DFT results

ordered K0.4Li0.6Br [C2/m, #12] by r²SCAN+D4 => mean atomic volume 27 Å³ per atom
SrRu2O6 [P-31m] by DFT (PBEsol) => mean atomic volume 13 Å³ per atom
Pb3Sn2Se2Te3 [R3m] by hybrid DFT (HSE06) => mean atomic volume 31 Å³ per atom
ZrTi2Pd5 [Imm2, #44] by PET-OMat-S (machine-learned potential) => mean atomic volume 16 Å³ per atom
Fe3Pt2Ni [P4/mmm] by EAM (force field) => mean atomic volume 12 Å³ per atom
lead hafnium oxide [C2/m, #12] by DFT (PBEsol) => mean atomic volume 15 Å³ per atom; vs lab value: PbHfO3 (Pbam): volume 13.97 Å³/atom (diffraction)
VIr2Te3Se3 [Cm, #8] by DFT (PBEsol) => mean atomic volume 21 Å³ per atom
Ti6CN2 [P42/mnm] by DFT (r2SCAN) => mean atomic volume 13 Å³ per atom